Simulation summary

Formula  Space group  Case  measured  Method  Remark  Result
Mn2OSe  P-4m2  (001) plane strained biaxially by +2%  -  DFT-PBEsol  -  atomic volume 15.8 A^3/atom
ordered Hf0.25Zr0.25Ti0.5O2  C222  (001) plane strained biaxially by +1.5%  -  PW91  doubtful  average electron effective mass 0.80 m_e
ordered Ge0.25Si0.75  P3m1  +1.6% strain along the [0001] axis, no transverse cell relaxation  Ge0.25Si0.75 (diamond-type random alloy, Fd-3m): highest zone-centre phonon 502 cm⁻¹ (film, 300 K, Raman scattering)  DFT-PBEsol  without LO-TO splitting  maximum zone-center phonon frequency (no LO-TO splitting) 482 cm^-1
LiTlF4  R-3m  -  -  DFT (r2SCAN)  -  harmonic mean of the directional hole effective masses 4.292 m_e
Ni2SiAs  Pmn21  -  -  DFT (r2SCAN)  doubtful: it relaxed to a cell whose proportions differ from the given one's by over 8%  atomic volume 13.1 A^3/atom
ScGe2TaO8  I-4  -  -  DFT-PBE  doubtful  harmonic mean of the directional hole effective masses 1.504 m_e
ordered MoSe1.5Te0.5  P3m1  [0001] axis strained uniaxially by +0.75%  -  PBE+D3(BJ)  without LO-TO splitting  maximum zone-center phonon frequency (no LO-TO splitting) 343 cm^-1
gamma-germanium nitride  Fd-3m  -  -  DFT-PBEsol  -  softest optical mode frequency at q = 0 (negative if unstable) 149.0 cm^-1; average ε∞ 6.935